DFT results

Compound & Symmetry & Case & Method & Remark & Result & expt. \\
\hline
ε-Ti2N & P42/mnm & neutral Ti vacancy, 24-atom cell & r2SCAN & - & density of states within about 0.4 eV of the Fermi level 0.556 states/eV per atom & - \\
MoPI & P6₃mc, No. 186 & 2D sheet, 3 layers & r²SCAN+D3(BJ) & - & density of states within about 0.2 eV of the Fermi level 0.393 states/eV per atom & - \\
W₃MoSi₈ & Immm, No. 71 & (010) surface, 7.8 Å film & PBEsol & - & work function 4.51 eV & - \\
Na₅Cl₃Br₂ & C2/m, No. 12 & (100) surface, 4.5 Å film & HSE06@PBE & - & computed band gap 5.76 eV & - \\
Co₆Fe₄NiPt & Fmm2, No. 42 & - & EAM (force field) & - & shear modulus (Hill average) 42.84 GPa; Young's modulus (Hill average) 118.4 GPa; highest zone-centre vibration of the computed cell 299.9 cm⁻¹; energy of mixing from Co3Fe2Ni and Co3Fe2Pt in the Pmm2 structure -3.433 meV/atom & - \\
CoNiGe₂Si₂ & R3m, No. 160 & (112̄0) surface, 3.9 Å film & PBEsol & - & mean distance to the nearest neighbour 2.309 Å; distance between the film's outermost nuclei 2.115 Å; shortest distance between two atoms 2.250 Å & - \\
BaCaF₄ & R3̄m, No. 166 & (112̄0) surface, 8.4 Å film & PBE & - & electron affinity 0.94 eV & - \\
HfTi₂C₃ & P3̄m1, No. 164 & - & PBEsol+U & - & density of states within about 0.4 eV of the Fermi level 0.141 states/eV per atom & - \\
GaAl₂P₃ & P3m1, No. 156 & (112̄0) surface, 5.8 Å film & LDA & - & electron affinity 5.37 eV & - \\
TaRuNiAl & P4mm, No. 99 & (110) surface, 8.6 Å film & PBE & - & work function 4.42 eV & - \\
BN (boron nitride) & P6̄m2, No. 187 & - & rSCAN & - & computed smallest direct gap 5.071 eV & BN (hexagonal (h-BN), P63/mmc): smallest direct gap = 6.4 eV (film, 300 K, photocurrent spectroscopy) \\
IrCuAl₄ & I422, No. 97 & (100) surface, 9.1 Å film & PBE & - & surface energy 1.44 J/m2 & - \\
WSe2 & - & sheet & LDA & - & ionization energy 5.36 eV & - \\
FeCoTe₂ & P4̄m2, No. 115 & 2D sheet, 3 layers & r2SCAN & doubtful & computed band gap 0.00 eV & - \\
CsRb₆Na₅O₁₂ & Pmm2, No. 25 & - & MACE-MPA-0 (machine-learned potential) & - & formation energy -1.09 eV/atom & - \\
WMoTe₄ & Pmma, No. 51 & 2D sheet, 2 layers & r2SCAN & - & ionization energy 4.86 eV & - \\
LaFe₄P₁₂ & Im3̄, No. 204 & V_P× center, 34-atom cell & PBEsol & - & mean outward shift of the defect site's first shell of neighbours 0.127 Å; largest shift of a host atom 0.244 Å & - \\
antiperovskite Y₃TlC & Pm3̄m, No. 221 & Y_Tl× center, 40-atom cell & PBEsol & - & net spin moment of the cell 4.003 μB & - \\
zinc blende aluminum arsenide & F4̄3m, No. 216 & (110) surface, 8.1 Å film & HSE06+D3(BJ) & - & computed smallest direct gap 2.395 eV & bulk AlAs (F-43m): smallest direct gap = 3.1 eV \\
ZnHgSSe & Pmm2, No. 25 & Al_Hg center, 1 in 8 & PBE+D3(BJ) & doubtful: it includes the strain energy of another functional's geometry & substitution energy -1.05 eV & - \\
Cs₂MgSbI & Cc, No. 9 & - & PET-OMAD-S (machine-learned potential) & - & volume 45.6 Å³/atom & - \\
SnGeO4 & I-4m2 & - & MACE-MPA-0 (machine-learned potential) & - & volume 12.6 Å³/atom & - \\
YCBr & C2/m, No. 12 & - & PBE+D3(BJ) & - & lattice constant a 6.935 Å; lattice constant b 3.750 Å; lattice constant c 9.930 Å; density 4.719 g/cm³; mean distance to the nearest neighbour 2.174 Å; β of the conventional cell 99.72 ° & a = 6.953 Å (on the paper's own axes) \\
rock salt sodium chloride & - & (110) surface, 4.0 Å film & PBE & - & computed band gap 4.49 eV & bulk NaCl (Fm-3m): band gap = 8.5 eV \\